Computed values

According to PET-OMat-S (machine-learned potential), rhombohedral WB2 in R-3m has a V/N of 9.2 Å^3/atom. Experiment gives WB2 (P6/mmm) a volume of 8.03 Å³/atom (diffraction).
At the r²SCAN level, tetragonal Ga2Pt2Ca in P4/nmm shows a V/N of 18.6 Å^3/atom.
At the r²SCAN+D3(BJ)-ATM level, tetragonal MoVTa4 in I4/mmm shows a V/N of 16.7 Å^3/atom.
According to vdW-DF, orthorhombic ordered Sn0.5Ge0.5Te in Cmcm has a V/N of 35.6 Å^3/atom.
According to GGA-PBEsol, monoclinic AuAg7Ge2Sb in Cm has a V/N of 17.6 Å^3/atom.
At the PET-OMat-S (machine-learned potential) level, rhombohedral PbCuF6 in R-3 shows a V/N of 15.2 Å^3/atom.
According to r²SCAN+rVV10, tetragonal Al3V2 in P4/m has a V/N of 14.2 Å^3/atom.
According to GGA-PBEsol, monoclinic Al3Ga2BSb6 in Cm has a V/N of 26.9 Å^3/atom.
At the r²SCAN level, CoSnF6 in R-3 shows a V/N of 13.3 Å^3/atom. Experiment gives it a volume of 13.65 Å³/atom (diffraction).
At the PET-OMat-S (machine-learned potential) level, monoclinic ordered ZrSn0.375Si0.125Ge0.5 in Cm shows a V/N of 20.5 Å^3/atom.
According to PET-MAD-S 1.6 (machine-learned potential), rhombohedral Cu4BaP2 in R-3m has a V/N of 16.6 Å^3/atom.
According to PET-MAD-S 1.6 (machine-learned potential), Ta10W in C2/m has a V/N of 17.9 Å^3/atom.
According to r²SCAN, Ga3PAs2 in C2 has a V/N of 21.9 Å^3/atom.
At the rev-vdW-DF2 level, monoclinic VHfS2Te2 in P2/m shows a V/N of 23.3 Å^3/atom.
According to r²SCAN, cubic RhLiK2F6 in Fm-3m has a V/N of 12.8 Å^3/atom.
At the DFT-LDA level, monoclinic ordered Sn0.5Ge0.5S0.5Te0.5 in Pm shows a V/N of 24.8 Å^3/atom.